crystal; symmetry; case; functional; remark; theoretical bandgap energy [eV]; lab value
HfOZr; P2/m; -; HSE06; -; 0.0; -
Ni2SnTi2 (100) surface; P4_2/mnm; 13.5 Å film; r2SCAN; -; 0.0; -
Ag2S2SnTe (100) surface; Cmc2_1; 18.4 Å film; HISS; -; 2.0; -
Sc3BC3; P4/mmm; (110) surface, 4.7 Å film; HSE06; -; 0.5; -
AlLaMgNi; -; (110) film, about 8 Å thick (on the ordered crystal's own axes); PBEsol; -; 0.0; -
Ag2S2Se2SnSr; C2; -; PBEsol; -; 0.0; -
Ga2Al3PAs4; Imm2; (100) surface, 8.0 Å film; HSE06; -; 1.8; -
Au2CdO4; I4_1/a; -; HSE06; -; 3.0; -
Rb2HgGeSe4; -; (001) film, about 14 Å thick (on the ordered crystal's own axes), with Te for the outermost Se; LDA; doubtful: the cells may differ in a second way, such as a distortion that only some of them made, so their differences needn't come from the stated change; 0.7; -
LaPdPt2Si2; P-3m1; -; r2SCAN+SOC; -; 0.0; -
Zr2HfSiO8; I-4; -; AM05; -; 4.1; -
AlAsIn2N2 (100) surface; Imm2; 3.7 Å film; SOGGA; -; 1.8; -
Pb3S2Se; P21/m; (010) surface, 9.0 Å film; PBEsol; doubtful: the cells may differ in a second way, such as a distortion that only some of them made, so their differences needn't come from the stated change; 0.8; -
sodium hexachlorozirconate(IV) (Na2ZrCl6); R-3; sheet, 2 layers; HSEsol; -; 5.1; -
La2Pd5PtGa; Cm; -; r2SCAN; -; 0.0; -
Bi5Sb7; -; (010) film, about 13 Å thick ({11-20} on the underlying hexagonal axes), with Sn for the outermost Sb; HISS; -; 0.0; -
AgS2Y (100) surface; P2/m; 13.0 Å film; LDA; -; 1.9; -
Ga5P4Sb; I-4; -; r2SCAN; -; 1.6; -
GeI2La2; P-3m1; sheet, 1 layer; r2SCAN+rVV10; -; 0.6; -
Y5PtAu4; P4/mmm; (101) surface, 6.9 Å film; HSE12s; -; 0.0; -
HfTeSe4; P2/m; sheet, 3 layers; LAK; -; 1.1; -
Sc4Pt3Ga; R-3m; (11-20) surface, 9.3 Å film; PBEsol; -; 0.0; -
ullmannite-type BiIrTe (001) surface; -; 13.0 Å film; HSE06; -; 0.6; -
scheelite-type calcium molybdenum oxide (001) surface; -; 11.3 Å film; HSE06; -; 4.8; bulk CaMoO4 (tetragonal scheelite, I41/a): band gap 4.5 eV (single crystal, optical absorption)